| Formula | Space group | Theory | Remark | Theoretical bandgap [eV] | observed |
|---|---|---|---|---|---|
| Cs3Ag4Cl9 | R-3m | r2SCAN+rVV10 | - | 0.00 | - |
| Pt8Zn2Ge | C2/m | DFT-HSE06 | - | 0.00 | - |
| Au2Si | Pna21 | DFT-HSE06 | - | 0.00 | - |
| Cs2RhU3O12 | R-3m | DFT-r2SCAN | - | 0.28 | - |
| Y(SeO3)F | P21/m | DFT-r2SCAN | - | 4.46 | - |
| FeTiMoO6 | P4_2nm | DFT-HSE06 | - | 1.15 | - |
| RbAuPSe2S | C2/m | DFT-HSE06 | - | 1.93 | - |
| Tl2CeP2S7 | P2_1/c | r2SCAN+rVV10 | - | 0.93 | - |
| PmP3O9 | Cc | DFT-HSE06 | 4f levels left out | 7.52 | - |
| La3PS2 | P-3m1 | r2SCAN+rVV10 | - | 0.00 | - |
| orthorhombic ZnAs | - | GW (G0W0 from r2SCAN) | - | 0.88 | band gap = 0.9 eV (diffuse reflectance) |
| Bi3O4Cl | C2/c | DFT-HSE06 | - | 3.61 | optical gap = 2.79 eV (at an unstated temperature, on a powder) |
| Ag3PtCl6F2 | C2/m | DFT-HSE06 | - | 0.08 | - |
| C11H17NO4 | Cc | DFT-HSE06 | - | 6.29 | - |
| Li2NiSiO4 | Pc | DFT-HSE06 | - | 4.52 | - |
| LiVMoO4Cl | P2_1/m | r2SCAN+U | - | 1.25 | - |